First-principles data

| crystal | space group | system | experiment | functional | remark | formation energy from the elements [eV per atom] |
|---|---|---|---|---|---|---|
| MgLuAu2Zn2 | P-3m1 | - | - | vdW-DF-cx | doubtful: it includes the strain energy of another functional's geometry | -0.54 |
| ordered Fe2In0.5Ga0.5 | P-3m1 | periodic 2/2 multilayer | - | GGA-PBEsol | - | 0.04 |
| AgInS2 | R3m | - | - | r²SCAN | - | -0.48 |
| ordered Ba0.5Sr0.5PbBr | R3m | periodic 1/1 multilayer | - | PBEsol+D3 | doubtful: it includes the strain energy of another functional's geometry | -1.53 |
| Pt2Rh2CuAl3 | Pmmm | periodic 1/1 multilayer | - | GGA-PBEsol | - | -0.84 |
| MoPdCoNiGe2 | P4mm | 1 + 1 superlattice | - | PET-OMat-S (machine-learned potential) | - | -0.18 |
| Ir2PtNi | I-4m2 | - | - | r²SCAN+rVV10 | - | 0.02 |
| CuAgCd10 | P4/mmm | periodic 2/2 multilayer | - | r²SCAN | - | 0.04 |
| BaEuZn4Si3Ge | Amm2 | periodic 1/1 multilayer | - | GGA-PBEsol | - | -0.39 |
| VCrPt2 | P4/mmm | periodic 1/1 multilayer | - | GGA-PBEsol | - | -0.34 |
| NbWGa | I4mm | - | - | GGA-PBEsol | - | -0.08 |
| U2CuNiP4 | P-4m2 | 1 + 1 superlattice | - | HSE | doubtful: it includes the strain energy of another functional's geometry | -1.01 |
| RhSn2 | Cmce | - | - | optPBE-vdW | doubtful: it includes the strain energy of another functional's geometry | -0.35 |
| Ti3Si | Pmmn | - | - | TPSS | - | -0.51 |
| Be4IrAl | F-43m | - | - | HSE | - | -0.69 |
| rock salt SnTe | - | - | formation enthalpy -0.317 eV/atom (NaCl structure (B1), 298 K) | SCAN | doubtful: it includes the strain energy of another functional's geometry | -0.20 |
| ordered Hf0.5Ti0.5Br3 | P-31m | - | - | r²SCAN+D3(BJ) | - | -1.71 |
| MgAgP | P4/nmm | - | - | AM05 | doubtful: it includes the strain energy of another functional's geometry | -0.29 |
| TaRhCuPt3 | R3m | - | - | PET-OMat-S (machine-learned potential) | - | -0.23 |
| Ag2AlGaS4 | I-4 | 1 + 1 superlattice | - | GGA-PBEsol | - | -0.64 |
| TaTiSi2 | P21/m | periodic 4/4 multilayer | - | MACE-MPA-0 (machine-learned potential) | - | -0.62 |
| 4Hb-TaS2 | P63/mmc | - | TaS2 (phase not stated): formation enthalpy -354 kJ/mol, or -1.223 eV/atom (298.15 K) | r²SCAN+D3(BJ) | - | -1.28 |
| ordered Sr0.5Ca0.5MoO4 | I-4 | periodic 1/1 multilayer | - | r²SCAN+rVV10 | doubtful: it includes the strain energy of another functional's geometry | -2.84 |
| hexagonal VB2 | - | - | formation enthalpy -212 kJ/mol (at 298 K, by solute-solvent drop calorimetry) | GGA-PBEsol | - | -0.80 |